We ran PBEsol on V4GaS8 (F-43m) (-0.75% biaxial strain in the (001) plane) and found that its cell volume per atom is 16.4 A^3/atom. Measurements on unstrained V4GaS8 (F-43m) find a volume of 17.34 Å³/atom (diffraction).
When GdCdGa (#194) (in the GdZnGa lattice) is calculated with SCAN+rVV10, the DOS near E_F (about ±0.2 eV) is 0.408 states/eV per atom, the spin polarization ratio near the Fermi energy is -2.19 % and the highest spin moment of any atom is 7.024 Bohr magnetons.
When C20H16Br4FeS8Se8 (P-1) (-2.4% biaxial strain in the (010) plane, other dimensions held) is calculated with rVV10 (remark: doubtful: the cell isn't fully relaxed), the DOS near E_F (about ±0.4 eV) is 0.122 states/eV per atom, the spin polarization ratio near the Fermi energy is -41.45 %, the highest spin moment of any atom is 3.570 Bohr magnetons, the strain-induced change in total energy is 2.603 meV atom⁻¹ and the mean biaxial stress (tension positive) is -1.237 GPa.
We ran SCAN on ordered Mg0.5Zn0.5S (#115) and found that its calculated minimum vertical band gap is 3.232 eV.
We ran mBJ on Ca3As2 (P63/mmc) and found that its median optical transition energy is 4.543 eV.
We ran PBEsol on Ba2PtCuZn6 (#225) and found that its cell volume per atom is 22.0 A^3/atom.
When NaLuTe2 (R-3m) is calculated with PET-OMAD-S+D3(BJ) (machine-learned potential), the ΔE_f is -1.08 eV atom⁻¹.
When Ga2Se2Te (#109) is calculated with GW (G₀W₀@HSE06), the calculated VBM–CBM gap is 3.19 eV.